First-principles data

Ga2AlAs3 [#36], Cmc21 atomic arrangement with 33% mixed pairs
functional: HSE06
mean atomic volume: 23 Å3/atom

Sc4PSeS2 [Imma], Imma order with 46% unlike pairs
functional: PET-OMat-S (machine-learned potential)
mean atomic volume: 19 Å3/atom

cesium uranyl chloride [#12], (001) plane strained biaxially by +0.75%
functional: PBEsol
mean atomic volume: 29 Å3/atom
expt.: unstrained Cs2UO2Cl4 (C2/m): volume 28.39 Å³/atom (20 K, diffraction)

PdAgZnTl [#216]
functional: HSE06
mean atomic volume: 18 Å3/atom